Computed values

Crystal	Space group	Case	Method	Remark	Computed bandgap energy [eV]	measured
trigonal Na₂TiF₆ (disodium hexafluorotitanate)	P3̄1m	at the lattice parameters of Ag₂TiF₆	DD-PBE0	-	10.4	-
Ge4Se3Te	Pm	-1.6% uniaxial strain along [010]	evGW@r2SCAN	-	1.0	-
tetragonal Sc₂Ti₂BiSb	I4mm	-	PBEsol+DMFT	-	0.0	-
GeSi5C2	Pm	-	WC	-	0.0	-
In2GaPBi2	I-4m2	-	revTPSS	-	0.0	-
orthorhombic CH₃SnNO	Pnma	-	HSE06+D3(BJ)	-	6.0	-
rhombohedral CdCr₂VO₆	R3	uniaxial [112̄0] strain of +3%, laterally clamped	HSEsol	-	2.3	-
AgSbS2	Pnma	+1% biaxial strain in the (010) plane	hybrid DFT (HSE06)	-	2.0	unstrained AgSbS2 (phase not stated): band gap = 1.73 eV
4H-GeC	P63mc	-	RS-DDH	-	3.0	-
monoclinic Ca₂ScAgTe₄	P2/m	-	hybrid DFT (HSE06)	-	0.9	-
monoclinic YAu₂Cu₃O₆	C2/m	at the lattice parameters of YBi₂Cu₃O₆	DFT (r2SCAN)	-	0.0	-
rhombohedral Ga₂TeS	R3m	-1% [11̄00] uniaxial strain	sX-LDA	-	1.0	-
SnS2	Fd-3m	+1.2% shear strain between [001] and [110]	hybrid DFT (HSE06)	-	2.1	unstrained SnS2 (P-3m1): band gap = 2.17 eV
trigonal Ba₂MnO₃	P3̄m1	-	hybrid DFT (HSE06)	doubtful: two programs disagree under PBEsol	2.8	-
MgCu5S5Se	P3m1	-	hybrid DFT (HSE06)	-	0.0	-
AlSiSb	P3m1	+3% biaxial strain in the (11-20) plane	hybrid DFT (HSE06)	-	0.3	-
monoclinic C₁₀H₄Br₂N₄S₄	P2₁/c	under 1 GPa	HSE06+D3(BJ)	-	1.9	-
orthorhombic Ca₄TeSF₄	Cmmm	+2.4% [010] uniaxial strain	AM05	-	2.3	-
orthorhombic GaAlO₃	Cmcm	-	DFT (PBEsol)	-	2.8	GaAlO3 (alloy, R-3c): band gap = 6.45 eV (film, XPS energy-loss onset)
trigonal BaCuO₆I	P312	-	WC	-	0.0	-
cubic ZnCu₃S₄	P4̄3m	-	DFT (PBEsol)	-	0.0	-
monoclinic SnIBr₂	C2/m	-	GLLB-SC	-	3.4	-
rhombohedral Ga₄Al₂PSb₅	R3	(101̄0) in-plane biaxial strain of -3%	r2SCANh	-	0.6	-
CoIn	Pm-3m	-	MS2	-	0.0	-
CdHg3Zn3Te7	R3m	+2.4% biaxial strain in the (0001) plane, other dimensions held	hybrid DFT (HSE06)	-	0.6	-
Fe5Co2Sn	I4/mmm	-	MS-B86bl	-	0.0	-
ZrPtS4	P2/m	-0.5% uniaxial strain along [001]	TPSSh	-	1.3	-
rhombohedral Ta₃Ru₃Ga₂	R3m	-	DFT-LDA	-	0.0	-
tetragonal YLu₅Ru₄Ni₂	I4/mmm	-	hybrid DFT (HSE06)	-	0.0	-
C4H10O	P1	at 6 GPa	DD-PBE0	-	10.0	-
PbCdSTe	R3m	+3% biaxial strain in the (0001) plane, other dimensions held	OFR2	-	0.4	-
triclinic YSc₂GaN₄	P1	P1 configuration, 54% heteroatomic pairs	r2SCANh	-	1.6	-